DFT results

Within HSE, CaZnO2 in Pmc21 is found to have a calculated VBM–CBM gap of 3.57 eV.

tetragonal CuHg₂InS₄ (copper mercury indium sulfide) in I-4 (temperature: 300, mass of: Hg, mass: 65.4) was studied in Boltzmann equation in r2SCAN, with Hg's mass set to 65.4, where its average frequency-normalised phonon broadening at 300 K from Boltzmann transport in r2SCAN with a modified mass for one element equals 3.81 %, its coherence fraction κC/(κP + κC) at 300 K from r2SCAN BTE calculations with one element's mass modified equals 6.80 %, its four-phonon contribution to the total scattering rate of heat-carrying phonons at 300 K with one element's mass modified (BTE, r2SCAN) equals 40.3 % and its mean free path above which phonons carry half of the heat at 300 K (Boltzmann transport equation, r²SCAN, altered mass for one element) equals 50.7 nm.

pyrochlore Y2Ti2O7 in Fd-3m was studied in PBE0, where its V/N equals 11.6 Å3/atom. Experimentally, it has a volume of 11.70 Å³/atom (293 K, diffraction).

tetragonal MgCdTe₂ (magnesium cadmium telluride) in P-4m2 was studied in HSE, where its calculated VBM–CBM gap equals 2.37 eV.

Within r2SCAN with independent particles and HSE06's gap, at long wavelengths, monoclinic Pb₃ZnNb₂O₉ (lead zinc niobium oxide) in Cm (gap: HSE06, wavelength: 589, thickness: 500) is found to have a long-wavelength refractive index (IPA) of 2.365 and a long-wavelength birefringence in the independent-particle approximation of 0.081. In the lab, Pb3ZnNb2O9 (perovskite) shows a refractive index of 2.5 (single crystal, at 632.8 nm, in the basal plane, 293 K). In the lab, Pb3ZnNb2O9 (rhombohedral, R3m) shows a size of the birefringence of 0.013 (single crystal, 298 K, optically positive, no applied field).

Within r²SCAN, cubic Hf₃ZrN₄ (hafnium zirconium nitride) in Pm-3m is found to have a logarithmic average phonon frequency ω_log in r2SCAN of 24.4 meV, a clean-limit London penetration depth (r2SCAN) of 30 nm, a coherence length ξ of the defect-free superconductor calculated with the r2SCAN functional of 59 nm, a superconducting gap variation over the Fermi surface (r2SCAN) of 48 % and a λep⟨(ħω)²⟩ with the r²SCAN functional of 1193 meV².

Within r²SCAN, Mg2CdS3 in Cmc21 is found to have a static εr of 7.1.

orthorhombic Mg₃Al₄O₉ (magnesium aluminum oxide) in Cmm2 was studied in HSE, where its V/N equals 11.1 Å3/atom.

Pb6Se5 in C2/m was studied in r2SCAN with spin-orbit coupling, where its signed inversion gap at the r2SCAN level (positive if normal, negative if inverted) equals -0.29 eV.

Nb4CoSi in P4/mcc was studied in r²SCAN, where its bulk modulus equals 200 GPa.

The (010) face of orthorhombic Hf₂B₃ (hafnium boride) in Cmcm was studied in r²SCAN, where its work function equals 3.97 eV.

tetragonal V₂O₅ (vanadium oxide) in P4/n was studied in r²SCAN, where its high-frequency dielectric constant equals 5.37, its min. optical phonon freq. equals 96 cm-1, its highest optical phonon frequency for q → 0 including the nonanalytic term equals 1069 cm-1, its highest principal index of refraction equals 2.47 and its largest principal component of the Born dynamical charge on vanadium equals 8.08 e. Measurements on V2O5 (Pmmn) find an electronic permittivity of 4.

tetragonal Y₄S₅ (yttrium sulfide) in I4/m was studied in DFT-LDA, where its net spin moment equals 0.00 Bohr magnetons per atom.

Within r2SCAN+rVV10, AgMg2GaS4 in I-42m is found to have a phononic thermal conductivity κph parallel to the crystallographic a axis at 300 K from the BTE at the r2SCAN level of 3.63 W m-1 K-1, a κ_lat,b (300 K, BTE, r2SCAN) of 3.63 W m-1 K-1, a lattice thermal conductivity along the c axis at 300 K (BTE, r2SCAN) of 2.96 W m-1 K-1, a phonon mean free path at 50% cumulative lattice thermal conductivity at 300 K (BTE, r2SCAN) of 35.5 nm, an isotopically pure average lattice thermal conductivity at 300 K (r2SCAN, BTE) of 3.44 W m-1 K-1 and a fractional four-phonon contribution to the inverse lifetime of heat-carrying phonons at 300 K from Boltzmann transport theory at the r2SCAN level of 23.0 %.

Within r2SCAN+rVV10, triclinic AsSSi in P-1 is found to have a ΔEf of -0.36 eV atom⁻¹.

Within QSGW, monoclinic Zn₂Al₂S₅ (zinc aluminum sulfide) in P2₁ is found to have a calculated VBM–CBM gap of 5.44 eV.

Within r²SCAN, monoclinic SiC₄N₄H₁₀ in P2₁ is found to have a V/N of 10.9 Å3/atom. As measured, SiC4N4H10 (P21) has a volume of 10.52 Å³/atom (133 K, diffraction).

tetragonal AgInSnSe₄ (silver indium tin selenide) in I-4 (temperature: 300, grain: 20, mass of: Ag, mass: 63.5) was studied in Boltzmann equation in r2SCAN+rVV10, with Ag's mass set to 63.5, where its average lattice thermal conductivity at 300 K for a grain size of 20 nm (BTE, r2SCAN, atomic mass of one element modified) equals 0.73 W m-1 K-1.

monoclinic AgNiF₅ (silver nickel fluoride) in C2/c was studied in r2SCAN+U (remark: without scattering by spins), where its lattice thermal conductivity along the a axis at 300 K from the Boltzmann transport equation with r2SCAN+U equals 2.26 W m-1 K-1, its b-axis κL at 300 K from the phonon BTE with r2SCAN+U equals 2.65 W m-1 K-1, its κph ∥ c (300 K, BTE, r2SCAN with Hubbard U) equals 2.21 W m-1 K-1, its r2SCAN+U Boltzmann-transport lattice thermal conductivity κl along the highest-κ direction at 300 K equals 2.65 W m-1 K-1 and its average lattice thermal conductivity of the isotopically pure crystal at 300 K (BTE, r2SCAN+U) equals 2.22 W m-1 K-1.

Within r²SCAN, RuIr2 in Immm is found to have a mean linear thermal expansion coefficient at 300 K within the full quasi-harmonic approximation (r2SCAN) of 7.1 ppm/°C and a degree of cancellation of the positive thermal expansivity contribution by negative-γ phonon modes at T = 300 K (r2SCAN meta-GGA) of 0.00 %.

Mg3HgTe4 in I-42m was studied in r2SCAN+rVV10, where its calculated density equals 4.81 g/cm³, its energy relative to competing phases equals 10 meV/atom and its cohesive energy of the solid equals 2.81 eV atom⁻¹.

Within AMSET (on r2SCAN's bands), trigonal O₆PdSrTe in P312 is found to have a photodiode electron mobility μn of 2.6 cm²/Vs and a photodiode hole mobility μh of 1.7 cm²/Vs.

BaSnSb2 in Pnma was studied in r2SCAN+rVV10, where its ΔEf equals -0.59 eV atom⁻¹.

Within HSE, kotoite-type B₂Co₃O₆ is found to have a calculated VBM–CBM gap of 4.33 eV.

The (21-32) face of hexagonal intermetallic Hf₃Zr in P6₃/mmc was studied in r²SCAN, where its surface energy γ equals 2.10 J m⁻².

orthorhombic TlSn₂Te₃ (thallium tin telluride) in Immm was studied in r2SCAN+rVV10, where its calculated density equals 7.17 g/cm³, its energy relative to competing phases equals 21 meV/atom, its cohesive energy of the solid equals 3.08 eV atom⁻¹ and its density of states at the Fermi level equals 0.48 per eV per atom.

Within r²SCAN, cubic Nb₆InSb (niobium indium antimonide) in Pm-3 is found to have a ΔEf of -0.20 eV atom⁻¹.

Within r²SCAN, tetragonal Be₂STe in I-42d is found to have a lattice thermal conductivity along the most conductive direction at 300 K (BTE, r2SCAN) of 34.63 W m-1 K-1.

Within HSE, Tl3PrS3 in R-3 (remark: 4f levels left out) is found to have a calculated VBM–CBM gap of 2.20 eV.

Within r²SCAN, tetragonal Ti₃Ge (titanium germanide) in I-4 is found to have a bulk modulus of 127 GPa.

orthorhombic Cs₂ZrO₃ (cesium zirconium oxide) in Cmcm (gap: HSE06, wavelength: 589, thickness: 500) was studied in an independent-particle absorption spectrum (r2SCAN, shifted to HSE06's gap), where its calculated offset of the absorption edge above Eg equals 0.14 eV, its n at 589 nm equals 1.85 and its Δn(589 nm) equals 0.057.

The (021) face of orthorhombic NaBa₂O (sodium barium oxide) in Cmme was studied in r²SCAN, where its work function equals 2.39 eV.